Calculated properties

| Formula | Symmetry | System | Theory | Remark | Result | lab value |
|---|---|---|---|---|---|---|
| BiAuO$_2$ | C2/m | neutral antisite bismuth on the gold sublattice (site 2 of 2), 32-atom cell | HSE06 | doubtful: differences from other cells or methods may come from unequal k-meshes, smearings or other settings | largest single-site spin moment (m$_{max}$) 0.371 Bohr magnetons | - |
| CrTi$_2$Zr$_2$N$_5$ | I4mm | - | HSE06 | not the ground state | largest single-site spin moment (m$_{max}$) 2.820 Bohr magnetons | - |
| MnBiS2Br | C2/m | (100) surface, 18.7 Å film | HISS | not the ground state | largest single-site spin moment (m$_{max}$) 4.667 Bohr magnetons | - |
| CdK$_2$Rb$_2$P$_2$ | R-3m | substitutional strontium on the rubidium site, 1 in 8 | HSE06 | - | largest single-site spin moment (m$_{max}$) 0.023 Bohr magnetons | - |
| Ca2Ag2CoO2S2 | I4/mmm | - | PBEsol | doubtful | largest single-site spin moment (m$_{max}$) 1.716 Bohr magnetons | - |
| NpI$_3$ (neptunium triiodide) | P6$_3$/m | (0001)-oriented surface, 9.1 Å film | LDA+U | not the ground state | largest single-site spin moment (m$_{max}$) 4.049 Bohr magnetons | - |
| 4H-silicon carbide | P6$_3$mc | substitutional tungsten on the silicon site (site 1 of 2), 1 in 16 | r2SCAN | doubtful | largest single-site spin moment (m$_{max}$) 0.909 Bohr magnetons | - |
| TaVO$_4$ | C2/m | - | LDA+U | - | largest single-site spin moment (m$_{max}$) 1.812 Bohr magnetons | - |
| Nb2WVS8 | Pmm2 | neutral Nb vacancy (site 2 of 2), 24-atom cell | HLE17 | - | largest single-site spin moment (m$_{max}$) 1.443 Bohr magnetons | - |
| Ba2NCl | R-3m | O substituting for Cl, 25% O | HSE06 | doubtful: differences from other cells or methods may come from unequal k-meshes, smearings or other settings | largest single-site spin moment (m$_{max}$) 0.574 Bohr magnetons | - |
| V$_4$MgO$_{10}$ | P-1 | - | LDA+U | - | largest single-site spin moment (m$_{max}$) 0.951 Bohr magnetons | - |
| TiHfSi$_2$O$_8$ | Cm | neutral oxygen vacancy (site 3 of 8), 36-atom cell | r2SCAN0 | doubtful: differences from other cells or methods may come from unequal k-meshes, smearings or other settings | largest single-site spin moment (m$_{max}$) 0.703 Bohr magnetons | - |
| DyOCl (dysprosium oxychloride) | P4/nmm | - | HSE06 | - | largest single-site spin moment (m$_{max}$) 4.926 Bohr magnetons | ordered moment = 10.1 μB (tetragonal PbFCl-type, for Dy, 3.5 K, powder neutron diffraction) |
| VNbO4 | C2/c | (010) surface, 10.0 Å film | HSE12 | - | largest single-site spin moment (m$_{max}$) 1.641 Bohr magnetons | - |
| Ti$_3$Tl$_3$Cs$_6$Br$_{17}$Cl | I4mm | - | r2SCAN | - | largest single-site spin moment (m$_{max}$) 0.922 Bohr magnetons | - |
| WZn$_2$MnO$_6$ | R3 | - | r2SCAN | not the ground state | largest single-site spin moment (m$_{max}$) 4.249 Bohr magnetons | - |
| AlMnLa$_3$S$_7$ | P6$_3$ | - | r2SCAN | not the ground state | largest single-site spin moment (m$_{max}$) 4.403 Bohr magnetons | - |
| InMnCsCl$_6$ | P312 | (11-20)-oriented surface, 6.5 Å film | vdW-DF2 | - | largest single-site spin moment (m$_{max}$) 4.368 Bohr magnetons | - |
| alpha-TeVO$_4$ | - | (001)-oriented surface, 12.1 Å film | HSE12 | - | largest single-site spin moment (m$_{max}$) 0.838 Bohr magnetons | - |
| NiWO$_4$ (nickel tungstate) | P2$_1$/c | (001)-oriented surface, 5.0 Å film | r2SCAN+SOC | - | largest single-site spin moment (m$_{max}$) 1.651 Bohr magnetons; maximum absolute site-resolved orbital moment m$_{orb}$ 0.094 Bohr magnetons | - |
| Sn$_4$VS$_5$Se$_5$ | P3m1 | neutral tin vacancy (site 3 of 4), 45-atom cell | HSE06+D3(BJ) | doubtful: the cells may differ in a second way, such as a distortion that only some of them made, so their differences needn't come from the stated change | largest single-site spin moment (m$_{max}$) 1.837 Bohr magnetons | - |
| sinoite (disilicon dinitride oxide) | - | substitutional niobium on the silicon site, 1 in 16 | PBEsol | doubtful: two programs disagree under PBEsol | largest single-site spin moment (m$_{max}$) 0.447 Bohr magnetons | - |
| Mn$_3$LaGe$_2$ | P6$_3$/mmc | substitutional copper on the manganese site (7-fold site), 4.17% Cu | r2SCAN+rVV10 | - | largest single-site spin moment (m$_{max}$) 3.756 Bohr magnetons | - |
| orthorhombic bismuth manganite | - | (100)-oriented surface, 8.4 Å film | HISS | - | largest single-site spin moment (m$_{max}$) 3.542 Bohr magnetons | - |
| monoclinic lead cobalt tungstate | C2/m, no. 12 | - | EV93 | not the ground state | largest single-site spin moment (m$_{max}$) 2.634 Bohr magnetons | - |
| SrB$_2$S$_4$ | Cc | substitutional bismuth on the sulfur site (site 2 of 4), 1 in 24 | r2SCAN+D4 | doubtful: the result may have an error that comes from the set-up or the analysis | largest single-site spin moment (m$_{max}$) 0.196 Bohr magnetons | - |
| cubic MnY₂S₄ | #227 | - | r2SCAN | - | largest single-site spin moment (m$_{max}$) 4.372 Bohr magnetons | - |
| rutile magnesium fluoride | - | substitutional bismuth on the magnesium site, 1 in 8 | PBEsol | doubtful: differences from other cells or methods may come from unequal k-meshes, smearings or other settings | largest single-site spin moment (m$_{max}$) 0.197 Bohr magnetons | - |
| cubic perovskite URbO$_3$ | - | - | PBEsol | - | largest single-site spin moment (m$_{max}$) 0.851 Bohr magnetons | ordered moment = 0.2 μB (for U, roughly, at a low temperature, by neutron diffraction, on a powder) |
| MoSrF$_6$ | C2 | - | HSE06 | - | largest single-site spin moment (m$_{max}$) 1.731 Bohr magnetons | - |
| Zn$_4$Ti$_3$Hf | P4/mmm | neutral hafnium vacancy, 32-atom cell | LDA | - | largest single-site spin moment (m$_{max}$) 0.003 Bohr magnetons | - |
| MoTa$_4$ | - | (001)-cut slab, about 8 Å thick ({100} on the underlying cubic axes), with Zr for the outermost Ta | r2SCAN | doubtful: a missing or small moment may come from starting with too little spin, or none | largest single-site spin moment (m$_{max}$) 0.000 Bohr magnetons | - |